1. Li2Ca2MgO4 (R-3m): r2SCAN formation enthalpy -2.69 eV atom⁻¹
2. CaZrCoSi (P4/nmm): r2SCAN formation enthalpy -0.55 eV atom⁻¹
3. LaNi2P4 (I4/mmm): r2SCAN formation enthalpy -0.82 eV atom⁻¹
4. Ta₄RuC₃ (R3̄m): r2SCAN formation enthalpy -0.58 eV atom⁻¹
5. V2O5 (P21/m): r2SCAN+rVV10 formation enthalpy -2.48 eV atom⁻¹ [measured: V2O5 (Pmmn): formation enthalpy -373 kcal/mol (298 K)]
6. TlPO₂F₂ (P1̄): rev-vdW-DF2 formation enthalpy -2.19 eV atom⁻¹
7. K₂W₃Mo₃S₆ (P6̄): r2SCAN formation enthalpy -0.83 eV atom⁻¹
8. MnClF₂ (P4/mbm): r2SCAN+U formation enthalpy -2.19 eV atom⁻¹
9. MgCl₂ (Pnnm), spin-restricted: PBE formation enthalpy -1.86 eV atom⁻¹ [measured: MgCl2 (R-3m): formation enthalpy -641.4 kJ/mol (298 K, experimental value from the JANAF tables)]
10. Fe₂IrTcO₈ (P2): r2SCAN formation enthalpy -1.37 eV atom⁻¹
11. Hg₂Br₃Cl (Pmc2₁): r2SCAN+rVV10 formation enthalpy -0.61 eV atom⁻¹
12. Tl2MnPdF6 (P4/mmm): HSE06 formation enthalpy -2.04 eV atom⁻¹
13. CuBr (P6₃/mmc): r2SCAN+D4 formation enthalpy -0.18 eV atom⁻¹ [measured: CuBr (F-43m): formation enthalpy -104.6 kJ/mol (298 K)]
14. BaTiF₅ (P2₁2₁2₁): r2SCAN formation enthalpy -3.92 eV atom⁻¹
15. Ge₂TeSe (R3m): PBE formation enthalpy -0.15 eV atom⁻¹
16. BiCrS3 (Pnma): r2SCAN formation enthalpy -0.74 eV atom⁻¹
17. (C₄H₈O₂)(Cl₂) (C2/m): revPBE+D3 formation enthalpy -0.28 eV atom⁻¹
18. TlF₂ (P4/mmm): HSE06 formation enthalpy -1.81 eV atom⁻¹
19. Ga2Zr3N4 (R-3m): PBE formation enthalpy -1.13 eV atom⁻¹
20. Li₂CoO₃ (Fdd2): r2SCAN+U formation enthalpy -1.68 eV atom⁻¹
21. LiMoF₄ (Cmmm): HSE06 formation enthalpy -2.70 eV atom⁻¹
22. LiCu₂TaSe₄ (P4̄2m): HSE06 formation enthalpy -0.83 eV atom⁻¹
23. Sr₂Bi₃F₁₃ (Cm): PBE formation enthalpy -2.88 eV atom⁻¹
24. Sr2HfGeO6 (C2/m): r2SCAN+rVV10 formation enthalpy -3.16 eV atom⁻¹